Computed values

We ran PBE on CaSO4 (No. 63) (nonmagnetic calculation) and found that its shear modulus is 30 GPa and its Young modulus is 76 GPa. Measurements on CaSO4 (anhydrite, Cmcm) find a shear modulus of 33.6 GPa (isotropic polycrystalline average) and a Young's modulus of 79 GPa.

We ran r²SCAN on TaCo3Ir (Cmmm) and found that its largest local moment is 1.91 Bohr magnetons, its volume magnetization μ0M is 0.73 T, its absolute spin polarisation at the Fermi level is 49 % and its energy change from FM to the most stable non-FM ordering is 88 meV per magnetic atom.

When CaCu4Ge2 (I4/mcm) is calculated with r²SCAN, the volumetric mass density is 6.75 g cm⁻³, the signed distance to the hull of all other phases (positive above) is 68 meV atom⁻¹, the crystal binding energy relative to isolated atoms is 3.86 eV/atom and the Fermi-level density of states is 0.27 per eV per atom.

We ran r²SCAN on TaW2B2C (Cmmm) and found that its bulk modulus B is 349 GPa.

When Cs2NaMnO4 (No. 11) is calculated with r²SCAN+U (remark: the magnetic order is undecided), the largest local moment is 1.54 Bohr magnetons, the volume magnetization μ0M is 0.15 T and the energy change from FM to the most stable non-FM ordering is 0.0 meV per magnetic atom.

We ran r²SCAN, from the elastic constants on CaBi2 (No. 63) and found that its longitudinal sound velocity vl (polycrystalline average) is 2.75 km/s, its transverse elastic wave velocity vt of the polycrystalline material is 1.46 km/s and its elastic Debye temperature is 152 K. In the lab, it shows a Debye temperature of 157 K (orthorhombic ZrSi2 type, single crystal, calorimetric, low-temperature specific heat in 500 Oe).

When Sr2ScO3F (No. 129) is calculated with r²SCAN+rVV10, the calculated band gap is 4.23 eV. When Sr2ScO3F (K2MgF4-type layered perovskite, I4/mmm) is measured, the band gap is 5.38 eV (powder, diffuse reflectance spectroscopy).

When K2ICl2 (No. 87) is calculated with r²SCAN, the V/N is 34.8 Å^3/atom.

When VMnBC (Cmcm) is calculated with r²SCAN, the largest local moment is 1.68 Bohr magnetons, the volume magnetization μ0M is 0.00 T, the absolute spin polarisation at the Fermi level is 0.0 % and the energy change from FM to the most stable non-FM ordering is -80 meV per magnetic atom.

When Mn2Ga3 (No. 83) is calculated with r²SCAN, the shear modulus is 57 GPa and the Young modulus is 141 GPa.

We ran r²SCAN on Zr6RuAs2 (P-62m) and found that its magnetic moment is 0.00 Bohr magnetons per atom.

When PbF3 (No. 132) is calculated with r²SCAN+rVV10, the volumetric mass density is 7.03 g cm⁻³ and the crystal binding energy relative to isolated atoms is 3.77 eV/atom.

We ran r²SCAN+rVV10 on K2Tl4Cu3Cl10 (No. 25) (remark: the magnetic order is undecided) and found that its largest local moment is 0.26 Bohr magnetons, its volume magnetization μ0M is 0.02 T, its absolute spin polarisation at the Fermi level is 99 % and its energy change from FM to the most stable non-FM ordering is 0.0 meV per magnetic atom.

We ran r²SCAN+U on Cs2NaFeF6 (No. 164) (remark: the magnetic order is undecided) and found that its magnetic moment is 0.50 Bohr magnetons per atom.

When BaNd2MnS5 (No. 140) is calculated with r²SCAN (remark: 4f moments left out), the largest local moment is 3.99 Bohr magnetons, the volume magnetization μ0M is 0.00 T and the energy change from FM to the most stable non-FM ordering is -30 meV per magnetic atom.

We ran derived from the RPA on formation and cohesion (on PBEsol's orbitals) on KNa2Bi (No. 225) and found that its RPA formation energy per Na atom is -0.98 eV.